We ran DFT-PBE on the (11-20) face of rhombohedral RbLuOS [R3m] (5.5 Å thick film) and found that its mean distance to the nearest neighbour is 2.433 Å, its distance between the film's outermost nuclei is 5.948 Å and its shortest distance between two atoms is 2.102 Å.
We ran DFT-PBEsol on the (100) face of monoclinic Cu2NI [C2] (4.7 Å thick film) and found that its ionization potential is 5.38 eV.
We ran PBE+D3(BJ) on VMn3O8 [R-3m] and found that its density of states within about 0.4 eV of the Fermi level is 0.311 states/eV per atom, its spin polarisation near the Fermi level is 32.82 % and its largest spin moment on one atom is 2.886 μB.
We ran PBE+D4 on the (010) face of orthorhombic CsCNO [Pnma] (9.6 Å thick film) (remark: doubtful: it includes the strain energy of another functional's geometry) and found that its surface energy is 0.10 J/m2.
When the (001) face of orthorhombic HfPtSi [Pnma] (15.0 Å thick film) is calculated with DFT-PBEsol, the work function is 4.24 eV.
When Zr on the Ti site in B11 TiAu (1 out of 16) is calculated with DFT-PBE, the substitution energy is -0.06 eV.
Experimentally, Li2Se (Fm-3m) has a volume of 18.05 Å³/atom (diffraction). We ran DFT-PBE on antifluorite lithium selenide and found that its volume is 18.0 Å³/atom.
When I on the Te site (site 6 of 7) in monoclinic ordered WSe0.25Te1.75 [Cm] (1 out of 14) is calculated with r2SCAN+rVV10, the lattice constant a is 29.14 Å, the lattice constant b is 3.504 Å, the lattice constant c is 6.065 Å, the mean distance from the doped site to its 3 nearest neighbours is 2.758 Å and the change in volume per atom is 0.587 %.
When C on the N site (site 3 of 4) in monoclinic InGa4AlN6 [Cm] (1 out of 18) is calculated with DFT-PBE (remark: doubtful: the moment doesn't fit the electron count, so bands are partly filled on this k-mesh), the net spin moment of the cell is 0.782 μB and the largest spin moment on one atom is 0.200 μB.
When a neutral vacancy on the Ni sublattice in hexagonal CeNiAs [P63/mmc] (24-atom supercell, elemental reference states) is calculated with MACE-MPA-0 (machine-learned potential), the formation energy is 0.75 eV.
When the (110) surface of zinc-blende SiGe [F-43m] (7.9 Å film, hydrogen-capped) is calculated with RPBE, the ionization potential is 4.59 eV.
When the (100) face of tetragonal KMnP [P4/nmm] (3.8 Å thick film) is calculated with DFT-PBE (remark: not the ground state), the magnetic moment is 1.08 μB/atom.